At the PET-OMat-S (machine-learned potential) level, V₃Ni₂ (space group I4/mmm, #139) (+2% uniaxial strain along [001]) shows a V/N of 12 Å³ per atom.
According to DFT-HSE06, K₂InCoO₄ (space group Cm, #8) has a V/N of 19 Å³ per atom.
According to DFT-PBEsol, molybdenum mononitride (space group P6₃/mmc, #194) (at 1.5 GPa) has a V/N of 10 Å³ per atom. As measured, MoN (P63mc) at ambient pressure has a volume of 10.01 Å³/atom (diffraction).
At the BEEF-vdW level, titanium monoselenide (space group P-6m2, #187) shows a V/N of 17 Å³ per atom. In the lab, TiSe (P63/mmc) shows a volume of 17.06 Å³/atom (diffraction).
According to MACE-MPA-0 (machine-learned potential), Mg₄SnTe₅ (space group I4/mmm, #139) has a V/N of 28 Å³ per atom.
According to DFT-r2SCAN, NiAuPb₂ (space group P-3m1, #164) (-1.2% biaxial strain in the (10-10) plane) has a V/N of 22 Å³ per atom.
According to r2SCAN+D3(BJ), InAl3P3As (space group Pmm2) (+1.5% biaxial strain in the (001) plane) has a V/N of 22 Å³ per atom.
At the DFT (LDA) level, InAu2Sb (space group R-3m) (+1.6% uniaxial strain along [1-100]) (remark: doubtful: it relaxed to a cell whose proportions differ from the given one's by over 8%) shows a V/N of 22 Å³ per atom.
According to GFN1-xTB (tight binding), zinc-blende AlP (space group F-43m) (+1.5% biaxial strain in the (111) plane) has a V/N of 22 Å³ per atom.
According to DFT-HSE06, Sn₃Pb₅ (space group P-43m, #215) has a V/N of 39 Å³ per atom.
At the vdW-DF2 level, SbGaO₂S (space group P4mm, #99) shows a V/N of 17 Å³ per atom.
According to DFT-r2SCAN, SiGeO₄ (space group P1, #1) (+0.5% biaxial strain in the (100) plane) has a V/N of 13 Å³ per atom.
According to AM05, CsRbBr₂ (space group R-3m, #166) (at 3 GPa) has a V/N of 39 Å³ per atom.
According to DFT-PBEsol, Ga₂C (space group P-3m1, #164) has a V/N of 13 Å³ per atom.
At the PET-MAD-S 1.6 (machine-learned potential) level, Cs₂LiAlH₆ (space group P-3m1, #164) shows a V/N of 16 Å³ per atom.
At the DFT-r2SCAN level, MgPd₂Ag (space group P4/mmm, #123) shows a V/N of 16 Å³ per atom.
At the DFT (LDA) level, Ti₆PtAs₂ (space group P-62m, #189) shows a V/N of 16 Å³ per atom.
According to DFT-r2SCAN, Au2InGaO4 (space group P-6m2) has a V/N of 13 Å³ per atom.
At the DFT-r2SCAN level, Ag2CaPbCl6 (space group R3) shows a V/N of 27 Å³ per atom.
According to DFT-HSE06, ZnIn₂SnN₄ (space group I-4, #82) has a V/N of 14 Å³ per atom.
According to vdW-DF3-opt2, CsKNaSb (space group P-3m1, #164) has a V/N of 40 Å³ per atom.
At the GFN1-xTB (tight binding) level, In5GaP5As (space group Pmm2) shows a V/N of 26 Å³ per atom.
According to r2SCAN+D3(BJ), vanadium disulfide (space group P6₃mc, #186) (remark: not the ground state; doubtful) has a V/N of 17 Å³ per atom.
At the DFT-HSE06 level, hafnium orthosilicate (space group I4₁/amd, #141) (+1.5% uniaxial strain along [001]) shows a V/N of 11 Å³ per atom. Measurements on unstrained HfSiO4 (I41/amd) find a volume of 10.73 Å³/atom (diffraction).
At the PET-MAD-S 1.6+D3(BJ) (machine-learned potential) level, YGaF6 (space group Fm-3m) (-1% biaxial strain in the (001) plane) shows a V/N of 16 Å³ per atom.
At the r2SCAN+D3(BJ)-ATM level, scandium(III) selenide (space group P2₁/m, #11) shows a V/N of 24 Å³ per atom.
According to SCAN, CaPdRuSi2 (space group F222) has a V/N of 17 Å³ per atom.
At the DFT-PBEsol level, InAl₄N₅ (space group R-3m, #166) (at 4 GPa) shows a V/N of 9 Å³ per atom.
At the HISS level, SrPtGa₂ (space group R-3m, #166) shows a V/N of 22 Å³ per atom.
According to DFT-r2SCAN, CaAuF5 (space group P-1) (+0.5% biaxial strain in the (001) plane) has a V/N of 17 Å³ per atom.
At the DFT-PBEsol level, Ba2CdAs2 (space group Cmc21) shows a V/N of 31 Å³ per atom. Measurements on Ba2CdAs2 (Cmc21) find a volume of 32.18 Å³/atom (150 K, diffraction).
At the GFN1-xTB (tight binding) level, tetragonal platinum monosulfide (-2.4% biaxial strain in the (110) plane) (remark: doubtful: it relaxed to a cell whose proportions differ from the given one's by over 8%) shows a V/N of 19 Å³ per atom. Experiment gives unstrained PtS (P42/mmc) a volume of 18.36 Å³/atom (diffraction).